DFT results

orthorhombic Be1 S2 Zn1 [Pna2_1] was studied in r²SCAN+D3(BJ) (remark: doubtful), where its effective mass of electrons equals 0.46 m0. Neutral interstitial Os in cubic Nb1 Os1 Sb1 [F-43m] (24-atom cell, from the pure elements) was studied in PBEsol (remark: doubtful), where its formation enthalpy equals 2.89 eV. Within r²SCAN, F replacing O in trigonal Al3 La9 O2 [P-3m1] (1 in 4) is found to have a lattice parameter along the a axis of 7.143 Å, a lattice constant c of 8.780 Å, an average distance from the dopant site to its 6 nearest neighbors of 2.594 Å and a volumetric strain based on volume per atom of 0.305 %. trigonal Ba1 Pd2 Sb2 Zr1 [P-3m1] was studied in HSE06, where its calculated E_g equals 0.00 eV. Within PBEsol, orthorhombic Ga1 In1 N2(010) surface [Pmc2_1] (11.6 Å film) is found to have a calculated E_g of 0.51 eV. When In0.5Ga0.5N (alloy, wurtzite, P63mc) is measured, the band gap is 1.75 eV (film, 295 K, optical absorption). A 2D slab of Se2 Te1 was studied in r²SCAN+rVV10, where its electron affinity χ equals 5.16 eV. Within r²SCAN, a (001) thin film of Co1 Hf2 Ni6 (about 12 Å thick (on the ordered crystal's own axes)) is found to have a density of states within about 0.2 eV of the Fermi energy of 0.929 states/eV per atom, a spin polarization around the Fermi energy of -34.37 % and a largest local magnetic moment (spin contribution) of 1.356 μB. Within r²SCAN+D3(BJ)-ATM, Hf replacing Sc (9-fold site) in orthorhombic Sb1 Sc5 Si2 [Fmmm] (1 in 20) is found to have a density of states within about 0.4 eV of the Fermi energy of 1.082 states/eV per atom. Within LDA, a (100) thin film of Ge3 O8 Zn2 (about 10 Å thick (on the ordered crystal's own axes), with Mg for the outermost Zn) is found to have an E_vac − E_VBM of 5.58 eV. monoclinic Ni1 Pd1 Sn1(001) surface [P2_1/m] (12.4 Å film) was studied in PBEsol, where its density of states within about 0.2 eV of the Fermi energy equals 0.436 states/eV per atom. Neutral Al on the Pt site in rhombohedral Al1 Ba2 P1 Pt6 [R-3m] (30-atom cell) was studied in HSE06, where its density of states within about 0.4 eV of the Fermi energy equals 0.280 states/eV per atom. Sc6ON4 [C2/m] was studied in OFR2, where its atomic volume equals 12.3 Å³ per atom.